Computed values

When FeNi (tetrataenite, P4/mmm) is measured, the density is 8.28 g/cm³. Calculations on FeNi (space group Pm-3m, cubic) with DFT (PBEsol) yield a density of 8.625 g/cm³, a mean distance to the nearest neighbour of 2.429 Å, a lattice constant a of 2.804 Å and a mean distance from the Ni site to its 8 nearest neighbours of 2.429 Å. With DFT (PBEsol), we obtain for Pd5Pt3 (space group Cmm2, orthorhombic) (+2% biaxial strain in the (001) plane, other dimensions held) a density of states within about 0.2 eV of the Fermi level of 2.058 states/eV per atom and a mean in-plane stress, positive in tension of 9.238 GPa. With DFT (PBEsol), we obtain for Cd3Y2Pb3 (space group P-6m2) a density of 8.638 g/cm³, a mean distance to the nearest neighbour of 3.055 Å, a lattice constant a of 5.090 Å, a lattice constant c of 9.737 Å and a mean distance from the Pb site to its first shell of neighbours of 3.317 Å. In experiments on ZrN (Fm-3m), the formation enthalpy is -87 kcal/mol (298 K). Calculations on ZrN (space group P-6m2, hexagonal) with optB88-vdW (remark: doubtful: it includes the strain energy of another functional's geometry) yield a formation energy of -1.60 eV per atom. Calculations on KEuPd5Cu5 (space group Cmm2) with DFT (PBEsol) yield a formation energy of -0.16 eV per atom. With DFT (PBEsol), we obtain for Al2PAs (space group R3m, rhombohedral) (+0.5% biaxial strain in the (0001) plane) a lattice constant a of 3.961 Å, a lattice constant c of 19.26 Å, a density of 3.042 g/cm³, a mean distance to the nearest neighbour of 2.397 Å, a shortest distance from As to its first shell of neighbours of 2.440 Å and a longest distance from As to its first shell of neighbours of 2.457 Å. With DFT (PBEsol), we obtain for Bi3Al2In (space group P3m1, trigonal) an elastic constant C44 of 17.03 GPa, a Poisson's ratio (Hill average) of 0.300, a longitudinal speed of sound in a polycrystal of 3.165 km/s, a transverse speed of sound in a polycrystal of 1.690 km/s and an elastic Debye temperature of 173.7 K. With rev-vdW-DF2, we obtain for Pt3SSe5 (space group P3m1, trigonal) (+2% biaxial strain in the (0001) plane) a density of states within about 0.2 eV of the Fermi level of 0.231 states/eV per atom, an energy relative to the unstrained cell of 8.780 meV/atom and a mean in-plane stress, positive in tension of 3.426 GPa. With SevenNet-0 (machine-learned potential), we obtain for ZnMgSe2 (space group P3m1, trigonal) a bulk modulus of 50 GPa. Calculations on a freestanding sheet of As4P3Br3 (-2.4% uniaxial strain along a shortest lattice vector) with DFT (PBEsol) (remark: doubtful) yield an electron affinity of 4.42 eV. Calculations on Mo2SeTe3 (space group P3m1, trigonal) (+0.75% biaxial strain in the (0001) plane) with PBE+D3(BJ) yield a theoretical smallest direct gap of 0.854 eV. With DFT (PBE), we obtain for Se2MoO9 (space group Cmmm, orthorhombic) (at 3 GPa) (remark: doubtful) a density of states within about 0.4 eV of the Fermi level of 0.261 states/eV per atom. With DFT (PBE), we obtain for B2 NiMn (-1.2% biaxial strain in the (110) plane) (remark: not the ground state) a density of 7.886 g/cm³, a mean distance to the nearest neighbour of 2.478 Å, a shortest distance from Ni to its first shell of neighbours of 2.478 Å, a longest distance from Ni to its first shell of neighbours of 2.514 Å and a strain normal to the (110) plane of 0.925 %. With PBE+D3(BJ), we obtain for BiSbTe3 (space group R3m, rhombohedral) a volume of 32.3 Å³ per atom. With optB88-vdW, we obtain for PbZrCl6 (space group Pmma) a volume of 27.9 Å³ per atom. Calculations on cubic BaCl2 (space group Fm-3m) (+1% uniaxial strain along [001]) with DFT (PBEsol) yield a theoretical band gap of 5.47 eV. With DFT (PBE), we obtain for Mn12LaB6 (space group R-3m, rhombohedral) a lattice constant a of 9.603 Å and a lattice constant c of 7.542 Å. In experiments on GaP (F-43m), the shear modulus is 56.5 GPa, the Young's modulus is 142.9 GPa (zincblende, isotropic polycrystal average), the C11 is 140.5 GPa (298 K), the C12 is 62.5 GPa (cubic, single crystal) and the C44 is 70.33 GPa (single crystal, 300 K). Calculations on zinc-blende GaP (space group F-43m, cubic) with PBE+D3 yield a shear modulus (Hill average) of 49.37 GPa, a Young's modulus (Hill average) of 123.5 GPa, an elastic constant C11 of 127.9 GPa, an elastic constant C12 of 59.72 GPa and an elastic constant C44 of 63.28 GPa. With HSE06+D3(BJ), we obtain for Al3InAs3Sb (space group Ima2, orthorhombic) a theoretical smallest direct gap of 1.378 eV. Calculations on Sn12GdNa10 (space group I-43m, cubic) with PBE+U yield a largest spin moment on one atom of 6.950 μB. With GFN1-xTB (tight binding), we obtain for SnSi3CGe3 (space group Pmm2, orthorhombic) a volume of 20.1 Å³ per atom. Calculations on ZnAgMgSi (space group F-43m, cubic) with SevenNet-l3i5 (machine-learned potential) yield an elastic constant C11 of 53.82 GPa, an elastic constant C12 of 76.89 GPa and an elastic constant C44 of 1.80 GPa. With AM05, we obtain for Na2KCl3 (space group Immm, orthorhombic) (+1% uniaxial strain along [100]) a volume of 26.3 Å³ per atom. Calculations on Ti2HfSrBa2O9 (space group Cmmm, orthorhombic) (+2% biaxial strain in the (001) plane, other dimensions held) with DFT (r2SCAN) yield a mean in-plane stress, positive in tension of 7.664 GPa. Calculations on GaB5N3P3 (space group P-6m2, hexagonal) with rev-vdW-DF2 yield a theoretical band gap of 0.63 eV. Calculations on PbLa2SnO6 (space group R3) with DFT (PBEsol) yield a mean electron effective mass of 1.71 electron masses. With r2SCAN+rVV10, we obtain for Bi2ScS4I (space group P4/mmm, tetragonal) a density of states within about 0.2 eV of the Fermi level of 0.106 states/eV per atom. Calculations on NbTaLi2O6 (space group R-3, rhombohedral) with DFT (PBE) yield a theoretical smallest direct gap of 2.947 eV. With DFT (r2SCAN), we obtain for Ca3TiCBi2 (space group P-6m2) a theoretical band gap of 0.00 eV. As measured, unstrained CaSO4 (Cmcm) has a highest zone-centre phonon of 1160 cm⁻¹ (Raman). With DFT (PBE), we obtain for CaSO4 (space group F-43m) (+1% uniaxial strain along [001], other dimensions held) (remark: doubtful: differences from other cells or methods may come from unequal k-meshes, smearings or other settings; without LO-TO splitting) a highest zone-center phonon frequency of 1065 cm⁻¹. With DFT (PBE), we obtain for LiCsI2 (space group P-3m1, trigonal) a lowest optical phonon at the zone centre (negative if imaginary) of -57.85 cm⁻¹, a mean electronic relative permittivity of 3.397, a long-wavelength refractive index (mean over directions) of 1.843 and a birefringence (extraordinary less ordinary index) of 0.049. In the lab, PbCsBr3 (Pnma) shows a volume of 39.66 Å³/atom (293 K, diffraction). With DFT (PBE), we obtain for gamma-PbCsBr3 a volume of 40.4 Å³ per atom.